r2SCAN meta-GGA predicts that the barium strontium oxide BaSr₂O₃ in Immm has a static dielectric constant ε_0 of 28.
HSE06 hybrid DFT gives perovskite LuLaO₃ a static dielectric constant ε_0 of 32. Measurements on it find a static permittivity of 22 (perovskite, single crystal).
r2SCAN meta-GGA gives Ra₃As₂O₈ in P-3 a static dielectric constant ε_0 of 8.
r2SCAN meta-GGA predicts that HfGeO4 in I41md has a static dielectric constant ε_0 of 35.
r2SCAN meta-GGA predicts that the calcium hafnium zirconium oxide Ca₂HfZrO₆ in R3 has a static dielectric constant ε_0 of 14.
HSE06 hybrid DFT predicts that BaBi₆O₂₀P₄ in P-1 has a static dielectric constant ε_0 of 33.
HSE06 hybrid DFT predicts that M'-TaYO₄ has a static dielectric constant ε_0 of 16.
r2SCAN meta-GGA predicts that the rubidium scandium aluminum fluoride Rb₃Sc₂AlF₁₂ in P-1 has a static dielectric constant ε_0 of 6.
r²SCAN+rVV10 predicts that the strontium indium phosphide SrIn₂P₂ in P6₃/mmc has a static dielectric constant ε_0 of 16.
r2SCAN meta-GGA predicts that ZnScGaTiO6 in P-1 has a static dielectric constant ε_0 of 18.
r²SCANh predicts that the terbium magnesium zirconium oxide Tb₂MgZrO₆ in P2₁/c has a static dielectric constant ε_0 of 21.
r²SCAN+rVV10, with PBEsol+U's ε∞ gives Bi3Mn2SbSeS7 in Cm a static dielectric constant ε_0 of 54.
r²SCAN+rVV10 gives MoTe2O7 in Pmn21 a static dielectric constant ε_0 of 20.
r²SCAN+rVV10 predicts that 2H-WS₂ has a static dielectric constant ε_0 of 11.
r2SCAN meta-GGA predicts that Hf3SnO8 in P2 has a static dielectric constant ε_0 of 19. Experimentally, Hf3SnO8 (alloy, Pbcn) has a static permittivity of 13 (dielectric measurement).
r2SCAN meta-GGA predicts that ZnSc3InGa4TiO15 in C2 has a static dielectric constant ε_0 of 23.